{"formula": "InLaF6", "sg": "No. 225", "xc": "WC", "bulk modulus [GPa]": 74}
{"formula": "L10 PtCo", "xc": "optB88-vdW", "net magnetic moment [μB/atom]": 1.10, "measured": "net moment = 1.2 μB/atom"}
{"formula": "Fr3HBrCl", "sg": "C2/m", "xc": "r2SCAN", "mean electron effective mass [m_e]": 0.44}
{"formula": "Ni2La2SiP", "sg": "No. 187", "xc": "r2SCAN", "remark": "doubtful: two programs disagree under PBEsol", "resistivity times mean free path, ρλ (along c) [10⁻¹⁶ Ω m²]": 458.1}